Computed values

formula  space group  method  computed min. direct gap [eV]  observed
Cs3Au2Br  P4/mmm  HSE06  2.49  -
Se4SCl2  P1  r2SCAN+rVV10  2.01  -
RbNaS  P4/nmm  HSE06  3.55  -
SrBiO2Cl  Cmmm  HSE06  3.90  SrBiO2Cl (Cmcm): band gap = 3.5 eV (powder)